First-principles data

PBEsol run on Ta3V (space group P2/m), -1.6% biaxial strain parallel to (001) finished: lattice parameter along the a axis = 2.758 Å, b = 4.447 Å, length of lattice vector c = 5.424 Å, ρ_calc = 15.05 g cm⁻³, mean nearest-neighbour (NN) spacing = 2.730 Å, distance from tantalum to the closest atom in its first coordination shell = 2.721 Å
PBE run on Ho2CoGa8 (space group P4/mmm) finished: lattice parameter along the a axis = 4.231 Å, length of lattice vector c = 11.10 Å; vs observed: a = 4.219, c = 10.994 Å (tetragonal Ho2CoGa8 type, 300 K, powder XRD)
PBE+D3(BJ) run on NbW2MoSe8 (space group P3m1), -2.4% biaxial strain parallel to (0001) finished: lattice parameter along the a axis = 3.235 Å, length of lattice vector c = 25.64 Å, ρ_calc = 8.493 g cm⁻³, mean nearest-neighbour (NN) spacing = 2.534 Å, distance from molybdenum to the closest atom in its first coordination shell = 2.519 Å, longest Mo bond length in the first coordination shell = 2.519 Å
PBE+D3(BJ) run on W3MoTe8 (space group Pm), P = 2 GPa finished: lattice parameter along the a axis = 6.254 Å, b = 3.468 Å, length of lattice vector c = 13.11 Å, ρ_calc = 9.741 g cm⁻³, mean nearest-neighbour (NN) spacing = 2.730 Å, distance from tellurium to the closest atom in its first coordination shell = 2.693 Å